Simulation summary

formula  space group  system  experimental value  functional  remark  result
cubic Rb2SiF6  Fm-3m  -  refractive index = 1.3534 (at 589 nm)  HSE06+BSE  -  binding energy of the lowest direct exciton 1.884 eV; refractive index at 589 nm with excitons 1.425
AgInSeSnTe3  P1, #1  -  -  r2SCAN  -  electron effective mass 0.13 electron masses
Ni2O4Si spinel  -  (110)-plane biaxial strain: -1.6%  -  r2SCAN+rVV10  -  magnetic moment 0.57 μB per atom
chalcopyrite MgSiN2  I-42d  -  MgSiN2 (wurtzite-derived orthorhombic, Pna21): highest zone-centre phonon = 1026 cm⁻¹ (powder, Raman)  r2SCAN  without LO-TO splitting  highest zone-center phonon 887 cm⁻¹
CdF6Th  Fm-3m, #225  -  -  HISS  without LO-TO splitting  highest zone-center phonon 597 cm⁻¹
Co2La2O3S2  I4/mmm, #139  -  -  optB88-vdW  not the ground state  volume 15.6 Å³ per atom
ordered Ba2Si0.5Ge0.5  R-3m, #166  -  -  LAK  -  calculated smallest direct gap 0.372 eV
AtCu  F-43m, #216  -  -  r2SCAN  without LO-TO splitting  highest zone-center phonon 117 cm⁻¹